GFN1-xTB (tight binding) run on Si5GeN8 in Pm, -3% uniaxial strain along [100] finished: energy relative to the unstrained cell = 6.331 meV/atom, uniaxial stress, positive in tension = -5.664 GPa
DFT-PBEsol run on Ti₅C₂N₃ in No. 12, biaxial ε∥ = +0.5%, (001) plane finished: volume = 9.6 Å³/atom
DFT-PBEsol run on InGa₂B₂N₅ in No. 119 finished: mean electron mass = 0.28 m_e
DFT-PBE run on Ge₂Si₃C₃Sn₂ in No. 160 finished: energy of formation = 0.39 eV/atom
DFT (LDA) run on Zr₄Al₃ in No. 191, biaxial ε∥ = +2.4%, (0001) plane finished: calculated band gap = 0.00 eV; vs measured: unstrained Zr4Al3 (P6/mmm): band gap = 0 eV (metallic, no gap)
revTPSS run on Bi2ScAlO6 in P4/mmm (remark: doubtful) finished: hole mass (harmonic mean over directions) = 1.387 m_e
DFT-PBE run on cubic perovskite YAlO₃, at 2 GPa finished: calculated smallest direct gap = 3.494 eV
DFT-PBEsol run on La2PtAu in Amm2, +2.4% shear strain between [010] and [100] finished: density of states within about 0.2 eV of the Fermi level = 0.815 states/eV per atom, energy relative to the unstrained cell = 1.426 meV/atom, shear stress = 0.746 GPa
PET-MAD-S 1.6 (machine-learned potential) run on ordered Hf₀.₂₅Zr₀.₅Ti₀.₂₅N in No. 25, biaxial ε∥ = -2%, (001) plane finished: energy relative to the unstrained cell = 16.62 meV/atom, mean in-plane stress, positive in tension = -12.11 GPa
DFT (LDA) run on stannite Cu₂ZnSnSe₄, -1% axial strain in the [001] direction finished: energy relative to the unstrained cell = 0.334 meV/atom, uniaxial stress, positive in tension = -0.479 GPa
DFT-r2SCAN run on pyrite-type NiS₂ in No. 205 finished: density of states within about 0.4 eV of the Fermi level = 0.739 states/eV per atom
PBE+U run on Mn2Zn2Ta2O9 in P-3c1 finished: net moment = 0.00 μB/atom
DFT (LDA) run on NbWMo₂S₈ in No. 156 (remark: doubtful: it includes the strain energy of another functional's geometry) finished: energy of formation = -1.10 eV/atom
rev-vdW-DF2 run on AgPb₄O₄Cl in No. 85, biaxial ε∥ = -1.5%, (001) plane finished: lattice constant a = 8.129 Å, lattice constant c = 6.351 Å, density = 8.199 g/cm³, mean distance to the nearest neighbour = 2.290 Å, shortest distance from Pb to its first shell of neighbours = 2.234 Å, longest distance from Pb to its first shell of neighbours = 2.290 Å; vs measured: unstrained AgPb4O4Cl (P4/n): a = 8.197, c = 6.257 Å (diffraction)
DFT-PBEsol run on LaPb₃ in No. 221 finished: bulk modulus = 55 GPa
DFT-PBE run on Cs₃IBr₂ in No. 187 (remark: doubtful) finished: hole mass (harmonic mean over directions) = 2.634 m_e
DFT-PBE run on InNaO in No. 123, biaxial ε∥ = -1.5%, (001) plane finished: density of states within about 0.2 eV of the Fermi level = 0.220 states/eV per atom, mean Fermi velocity = 5.429 10⁵ m/s, energy relative to the unstrained cell = 2.305 meV/atom, mean in-plane stress, positive in tension = -1.291 GPa
DFT-PBEsol run on ordered BaZr₀.₅Ti₀.₅O₃ in No. 99, +3% (001) biaxial strain, out-of-plane dimension fixed finished: lowest optical phonon at the zone centre (negative if imaginary) = -94.87 cm⁻¹, mean electronic relative permittivity = 5.349, long-wavelength refractive index (mean over directions) = 2.313, birefringence (extraordinary less ordinary index) = -0.088
optB88-vdW run on ordered Mg₀.₂₅Zn₀.₇₅S₀.₅Se₀.₅ in No. 156, +1% axial strain in the [11̄00] direction finished: mean electron mass = 0.16 m_e
DFT (LDA) run on Ga₅AlN₆ in No. 146, biaxial ε∥ = -0.8%, (0001) plane finished: calculated smallest direct gap = 2.280 eV
PBE+U run on MnCoV₄O₁₂ in No. 5 finished: energy of formation = -2.23 eV/atom
DFT-PBE run on Li₂CoGeO₄ in No. 10, -1% axial strain in the [010] direction finished: volume = 9.2 Å³/atom
SevenNet-l3i5 (machine-learned potential) run on CoCu in No. 8 finished: lowest optical phonon at the zone centre (negative if imaginary) = 103.2 cm⁻¹
PBE+D3(BJ) run on HfPtSe₄ in No. 10, +2.4% (100) biaxial strain, out-of-plane dimension fixed finished: mean distance to the nearest neighbour = 2.586 Å, shortest distance from Se to its first shell of neighbours = 2.560 Å, longest distance from Se to its first shell of neighbours = 2.691 Å